Formula; Space group; Method; Cell volume per atom [Å3/atom]; measured
rock-salt TaC; Fm-3m; LDA; 10.7; volume 11.04 Å³/atom (diffraction)